We ran vdW-DF3-opt2 on β-CoGa (under an applied pressure of 20 GPa) and found that its volume is 11 Å³/atom. As measured, CoGa (Pm-3m) at ambient pressure has a volume of 11.92 Å³/atom (diffraction).
We ran GGA-PBEsol on VAu2 (Immm, No. 71) (remark: not the ground state) and found that its Poisson's ratio (Hill average) is 0.370, its longitudinal speed of sound in a polycrystal is 3.909 km/s, its transverse speed of sound in a polycrystal is 1.777 km/s and its elastic Debye temperature is 237.2 K.
We ran PET-MAD-S 1.6 (machine-learned potential) on SrZnF4 (Cmcm, No. 63) (remark: without LO-TO splitting) and found that its top optical phonon is 582 cm-1.
We ran PET-OMat-S (machine-learned potential) on InAl3SbAs3 (P3m1, No. 156) (in the unit cell of GaAl3SbAs3) and found that its bulk modulus is 71 GPa.
We ran HSE on Ge2Si3C7 (Amm2, No. 38) and found that its calculated band gap is 0.0 eV.
When Mg4PdAg2 (R-3m, No. 166) is calculated with BEEF-vdW, the energy of formation is -0.3 eV/atom.
When YCoGe (P63/mmc, No. 194) is calculated with MACE-MPA-0 (machine-learned potential), the energy of formation is -0.6 eV/atom.
We ran rVV10 on C3H5NSe2 (P-1, No. 2) and found that its energy of formation is 0.0 eV/atom.
We ran MS1 on beta-HgS (under biaxial strain of +1.5% in the (001) plane) and found that its energy relative to the unstrained cell is 1.416 meV/atom and its mean in-plane stress, positive in tension is 0.635 GPa.
We ran GGA-PBEsol on Cd2Mn2SSe3 (P1, No. 1) (+2.4% strain along [001], no Poisson relaxation) and found that its net moment is 0.0 μB/atom.
When Mg2Hf2Sc (I4/mmm, No. 139) is calculated with MS2, the volume is 22 Å³/atom.
We ran DFT-LDA on MnPtSn (F-43m, No. 216) (in the unit cell of UPtSn) and found that its net moment is 1.3 μB/atom. Experimentally, unstrained MnPtSn (F-43m) has a saturation moment per atom of 1.17 μB (ground state).
We ran r²SCAN on ordered Cs0.5K2.5P (P3m1, No. 156) and found that its elastic constant C33 is 29.30 GPa, its elastic constant C44 is 4.93 GPa, its Poisson's ratio (Hill average) is 0.322, its longitudinal speed of sound in a polycrystal is 3.254 km/s, its transverse speed of sound in a polycrystal is 1.667 km/s and its elastic Debye temperature is 166.9 K.
We ran GGA-PBEsol on BaMn2PSb (I4mm) (no spin) and found that its lattice constant a is 3.742 Å, its lattice constant c is 14.28 Å, its density is 6.645 g/cm³ and its mean distance to the nearest neighbour is 2.490 Å.
We ran SevenNet-0 (machine-learned potential) on Mg2YbWO6 (R3, No. 146) and found that its elastic constant C44 is 58.32 GPa, its Poisson's ratio (Hill average) is 0.304, its longitudinal speed of sound in a polycrystal is 5.471 km/s, its transverse speed of sound in a polycrystal is 2.901 km/s and its elastic Debye temperature is 426.7 K.
We ran MS-B86bl on RbIn2TiCl6 (R3) (+1.5% biaxial strain in the (0001) plane, other dimensions held) and found that its net moment is 0.1 μB/atom.